Computed values

## tetragonal Hf2IrPtCu2Al2 (P-4m2, no. 115)
DFT-HSE06 results
calculated bandgap energy: 0.0 eV

## trigonal ordered Si0.5Sn0.5 (P3m1, no. 156), -0.75% (0001) biaxial strain
GFN1-xTB (tight binding) results
strain energy per atom: 1.001 meV/atom
⟨σ_∥⟩ (tension positive): -0.793 GPa

## tetragonal TiAu4 (I4/m, no. 87), +2% (001) biaxial strain
DFT-r2SCAN results
remark: doubtful: the average over energy may be far from the value at the Fermi level itself, and can even change the other way
DOS near E_F (about ±0.2 eV): 0.527 states/eV per atom

## cubic MoRu12 (Im-3, no. 204), lattice fixed to that of MoAl12
DFT-r2SCAN results
DOS near E_F (about ±0.4 eV): 1.271 states/eV per atom

## monoclinic ScTa5 (Cm, no. 8), under 1 GPa
optPBE-vdW results
DOS near E_F (about ±0.2 eV): 1.131 states/eV per atom

## tetragonal NbRu2Ni (P4/mmm, no. 123)
DFT-r2SCAN results
calculated bandgap energy: 0.0 eV

## NbRu3 (I4/mmm), -1.2% uniaxial strain along [001]
optB88-vdW results
DOS near E_F (about ±0.2 eV): 1.112 states/eV per atom
average v_F: 4.285 10⁵ m/s
strain energy per atom: 1.980 meV/atom
longitudinal stress in uniaxial tension (+) or compression (−): -2.997 GPa

## tetragonal WCu2Al (P4/mmm, no. 123)
PET-OMat-S (machine-learned potential) results
stiffness matrix element C44: 137.4 GPa
Poisson's ratio (Voigt–Reuss–Hill average): 0.293
v_L (polycrystal): 5.187 km/s
transverse elastic wave velocity in the polycrystal: 2.807 km/s
Debye temperature from elastic constants: 392.9 K

## hexagonal CmCl3 (P63/m, no. 176), shear strain of +3.6% between the [11-20] and [1-100] directions
DFT-r2SCAN results
maximum atom-resolved spin moment: 6.773 μ_B
strain energy per atom: 1.713 meV/atom
shear stress τ: 0.604 GPa

## rhombohedral ZrNb2MoSi4 (R-3m, no. 166)
DFT-PBEsol results
calculated bandgap energy: 0.0 eV

## FePd4Si2 (R-3m)
PET-OMat-S (machine-learned potential) results
stiffness matrix element C44: 31.75 GPa
Poisson's ratio (Voigt–Reuss–Hill average): 0.436
v_L (polycrystal): 4.531 km/s
transverse elastic wave velocity in the polycrystal: 1.528 km/s
Debye temperature from elastic constants: 211.6 K

## monoclinic zinc antimonate (ZnSb2O6) (C2/m, no. 12), under 20 GPa
mTASK results
calculated minimum direct band gap: 2.968 eV
experiment: ZnSb2O6 (P42/mnm) at ambient pressure: band gap 3.31 eV (single crystal, 295 K, UV-vis absorption edge)

## triclinic BaSi7P10 (P1, no. 1)
DFT-PBEsol results
heat of formation: -0.3 eV/atom

## tetragonal Ag2CuInS4 (I-42m, no. 121)
PBEsol+DMFT results
calculated bandgap energy: 0.0 eV

## tetragonal ordered Hf1.5Ti1.5Ni2Zn (I4mm, no. 107), I4mm configuration, 44% heteroatomic pairs
DFT-PBEsol results
DOS near E_F (about ±0.4 eV): 1.107 states/eV per atom
total energy with respect to the I4/mmm configuration with 100% unlike-atom pairs: -1.672 meV/atom

## tetragonal Y4LuP5 (I4/m, no. 87), ε_biax = +3% in the (001) plane, all other strains zero
PET-OMat-S (machine-learned potential) results
strain energy per atom: 25.62 meV/atom
⟨σ_∥⟩ (tension positive): 5.614 GPa

## tetragonal Ti2ZrCo3 (P4/mmm, no. 123)
MACE-MPA-0 (machine-learned potential) results
heat of formation: -0.4 eV/atom

## monoclinic ordered MgHf0.5Zr0.5N2 (P2/m, no. 10)
rev-vdW-DF2 results
calculated bandgap energy: 1.3 eV

## tetragonal ordered Ba1.5Ca0.5Ag2SeTeF2 (I4mm, no. 107), +2.4% (001) biaxial strain
SCAN+rVV10 results
atomic volume: 22 Å3/atom

## orthorhombic TaAu (Cmme, no. 67)
DFT (LDA) results
heat of formation: -0.1 eV/atom

## La3ScAl5Ga6 (F222)
SG4 results
DOS near E_F (about ±0.4 eV): 0.473 states/eV per atom

## tetragonal Ga5H9 (I4mm, no. 107), under 0.5 GPa
GW (G0W0@PBEsol) results
strong-absorption onset (α = 10 μm⁻¹): 4.471 eV
reflectivity at 589 nm: 12.16 %
real refractive index (589 nm): 2.071
absorption index k at 589 nm: 0.000
real refractive index (193 nm): 2.175
absorption index k at 193 nm: 1.369

## rhombohedral SrPbLa2CoTe2O12 (R3, no. 146), lattice fixed to that of BaSrLa2CoTe2O12
PBEsol+DMFT results
largest screened d-shell local moment in the paramagnetic phase: 2.863 μ_B
largest instantaneous d-shell magnetic moment: 2.890 μ_B

## cubic ZnLi7 (Fm-3m, no. 225)
DFT-PBEsol results
bulk modulus: 18 GPa